DFT results

* PrFe4P12 [Im-3]: r2SCAN+rVV10 C$_{33}$ 355 GPa, C$_{44}$ 126 GPa, C$_{66}$ 126 GPa
* rutile (O$_{2}$Ti): HSE06 C$_{33}$ 541 GPa, C$_{44}$ 133 GPa, C$_{66}$ 243 GPa [experimental value: C33 479 GPa (rutile, single crystal), C44 124 GPa, C66 194 GPa (rutile, single crystal, 293 K)]